First-principles data

cubic KCdF3 [Pm-3m] was studied in PBE, where its volume equals 17.8 Å³/atom. Measurements on KCdF3 (Pnma) find a volume of 16.13 Å³/atom (diffraction).

ordered Ta₀.₅Nb₀.₅C [P6̄m2] was studied in PBEsol, where its volume equals 12.9 Å³/atom.

Within rSCAN, ordered AlP₀.₇₅As₀.₂₅ [I4̄2m] (under biaxial strain of +0.5% in the (001) plane) is found to have a volume of 21.2 Å³/atom.

K4ZnP2 [R-3m] was studied in PBEsol, where its volume equals 33.3 Å³/atom. Experimentally, it has a volume of 34.53 Å³/atom (diffraction).

Within PET-MAD-S 1.6 (machine-learned potential), MgCd₅S₆ [P3m1] is found to have a volume of 24.9 Å³/atom.

Within PBE+D3(BJ), 1T-SnSSe is found to have a volume of 24.0 Å³/atom.

Within r²SCAN, Sc₅BN₆ [P3m1] is found to have a volume of 13.2 Å³/atom.

BaHfGe₂Cl [Cc] ([100] axis strained uniaxially by +2.4%) was studied in PBE, where its volume equals 28.0 Å³/atom.

BiVO₄ [Cmmm] was studied in PBE, where its volume equals 13.1 Å³/atom. Measurements on BiVO4 (Pbcn) find a volume of 13.51 Å³/atom (diffraction).

Within LDA, ZrNbSiGe [Pmm2] is found to have a volume of 16.7 Å³/atom.

ZnHgSSe [Pmm2] (-1.5% biaxial strain in the (001) plane) was studied in revPBE, where its volume equals 25.5 Å³/atom.

Within LDA, Co₂PBi [P6̄m2] is found to have a volume of 14.7 Å³/atom.

Within PBE+U, CdCoPO5 [C2] is found to have a volume of 13.6 Å³/atom.

CoNi₂Si₆ [P3̄m1] was studied in SevenNet-0 (machine-learned potential), where its volume equals 13.2 Å³/atom.

Ga₂AlP₃ [Imm2] was studied in PBEsol, where its volume equals 20.2 Å³/atom.

Within r²SCAN, body-centered cubic Au is found to have a volume of 17.7 Å³/atom. Measurements on Au (Fm-3m) find a volume of 16.88 Å³/atom (293 K, diffraction).

Within SevenNet-l3i5 (machine-learned potential), Hf2ZrSiO8 [Pmm2] is found to have a volume of 10.8 Å³/atom.

BaCaTi₂O₆ [P4/mmm] (under biaxial strain of +1.2% in the (110) plane) was studied in LDA, where its volume equals 11.8 Å³/atom.

ordered Ge₀.₅Si₀.₅O₂ [Cmmm] (under biaxial strain of +0.5% in the (100) plane) was studied in rigid-ion Morse (force field), where its volume equals 8.9 Å³/atom.

Within GFN1-xTB (tight binding), SnGeSi₄ [P3m1] ([11̄00] axis strained uniaxially by +1.5%) is found to have a volume of 24.0 Å³/atom.

Within LAK, alpha-Fe (remark: doubtful) is found to have a volume of 12.6 Å³/atom. Experiment gives it a volume of 11.78 Å³/atom (diffraction).

SrFe2ZrO6 [P4/mmm] (at 8 GPa) was studied in PBEsol, where its volume equals 9.8 Å³/atom.

La₂Ni₈GaCu [P6̄m2] was studied in PBEsol, where its volume equals 14.2 Å³/atom.

Within PBEsol, TiO2 [P6422] (-3% biaxial strain in the (0001) plane) is found to have a volume of 19.2 Å³/atom. Experimentally, unstrained TiO2 (P42/mnm) has a volume of 10.39 Å³/atom (300 K, diffraction).

Within PET-OMat-S+D3(BJ) (machine-learned potential), ordered Sc₀.₅In₀.₅N [R3̄m] (under biaxial strain of +0.75% in the (0001) plane) is found to have a volume of 12.1 Å³/atom.

Zn₂SiO₄ [I4̄2d] was studied in PBEsol, where its volume equals 11.4 Å³/atom. In the lab, Zn2SiO4 (R-3) shows a volume of 12.52 Å³/atom (diffraction).

Pt2PdTiSi4 [Pm] was studied in revPBE, where its volume equals 15.7 Å³/atom.

Ca₆HfO₈ [Fm3̄m] was studied in PBEsol, where its volume equals 14.2 Å³/atom.

Ge9Si7 [Pm] (+2.4% biaxial strain in the (100) plane) was studied in Tersoff (force field), where its volume equals 22.2 Å³/atom.

HfTaNb2N4 [Pmm2] (-1% biaxial strain in the (001) plane) was studied in LDA, where its volume equals 10.3 Å³/atom.

ordered InP₀.₇₅Sb₀.₂₅ [Amm2] was studied in PBE, where its volume equals 28.8 Å³/atom.

Within PET-OMat-S (machine-learned potential), HfV₃O₈ [C2/m] is found to have a volume of 10.9 Å³/atom.